Computed values

Ca3Cu3P4O16 (P21/c, No. 14) was studied in r²SCAN, where its net spin moment equals 0.04 μB/atom.

When C18H15BrF3NO (P1) is measured, the volume is 10.73 Å³/atom (233 K, diffraction). C18H15BrF3NO (P1, No. 1) was studied in r2SCAN+rVV10, where its cell volume per atom equals 10.1 Å^3/atom.

Within r²SCAN, YAu11Ga (C2/m) is found to have a 4d-projected local density of states at the Fermi level per eV per yttrium atom of 0.74, a 5d-projected local density of states at the Fermi level per eV per gold atom of 0.088, a 4s-projected local density of states at the Fermi level per eV per gallium atom of 0.088 and a 4p-projected local density of states at the Fermi level per eV per gallium atom of 0.43.

KMnUS3 (Cmcm) was studied in r²SCAN, where its avg. Bader vol. (K) equals 22.0 Å^3, its avg. Bader vol. (Mn) equals 13.2 Å^3, its avg. Bader vol. (U) equals 20.5 Å^3 and its avg. Bader vol. (S) equals 32.3 Å^3.

RhPd2Al2 (Cmmm) was studied in r²SCAN, where its D(EF) equals 0.17 per eV per atom.

Within r2SCAN+rVV10, C7H16N8O4S2 (C2, No. 5) is found to have a formation enthalpy of -0.43 eV atom⁻¹.

Within r²SCAN, Sn4ZnAu3Ba2 (P-4m2, No. 115) is found to have a 5d-projected local density of states at the Fermi level per eV per barium atom of 0.37, a 5d-projected local density of states at the Fermi level per eV per gold atom of 0.10, a 3d-projected local density of states at the Fermi level per eV per zinc atom of 0.009, a 5s-projected local density of states at the Fermi level per eV per tin atom of 0.051 and a 5p-projected local density of states at the Fermi level per eV per tin atom of 0.49.

LaNbSn3 (P63/mmc) was studied in r²SCAN, where its occupation n_5d per La atom equals 2.1, its La 5d-band center vs. EF (occupied states) equals -2.84 eV, its occupation n_4f per La atom equals 0.2, its La 4f-band center vs. EF (occupied states) equals -1.31 eV, its occupation n_4d per Nb atom equals 4.5 and its Nb 4d-band center vs. EF (occupied states) equals -2.19 eV.